Computed values

Calculations on tetragonal Nb2CoB2H [P4/mbm] with r²SCAN yield a magnetic moment of 0.00 μ_B/atom.
Calculations on rhombohedral BaCd2(PO4)2 [R-3] with r²SCAN yield a magnetic moment of 0.00 μ_B/atom.
Calculations on tetragonal NiPt2In6 [I4/mmm] with r²SCAN yield a calculated bandgap energy of 0.00 eV.
Calculations on rhombohedral DyNi4B4 [R-3m] (spin polarisation off) with GGA-PBE yield a mean atomic volume of 10.0 Å^3/atom.
With r²SCANh, we obtain for tetragonal Tl2CoPdF6 [P4/mmm] a mean atomic volume of 15.0 Å^3/atom.
Calculations on monoclinic AgFeSe2 [Pc] with r²SCAN+rVV10 yield a magnetic moment of 0.00 μ_B/atom.
With r²SCAN+U, we obtain for Na2LiFeF6 [P21/c] a magnetic moment of 0.00 μ_B/atom.
Calculations on rhombohedral BiAl(BO3)2 [R-3] with r²SCAN yield a magnetic moment of 0.00 μ_B/atom.
Calculations on Ba2Zn2Pt2F3 [P4/nmm] with r²SCAN yield a magnetic moment of 0.00 μ_B/atom.
With r²SCAN+U, we obtain for Co2Nb4O13 [C2/m] a mean atomic volume of 12.6 Å^3/atom.
Calculations on orthorhombic BPS4 [I222] with HSE yield a calculated bandgap energy of 3.27 eV. In the lab, BPS4 (alloy, Ibam) shows a band gap of 3.3 eV (UV-vis-NIR spectroscopy).
Calculations on monoclinic SbCl5 [C2/m] with r²SCAN+D4 yield a calculated bandgap energy of 2.09 eV.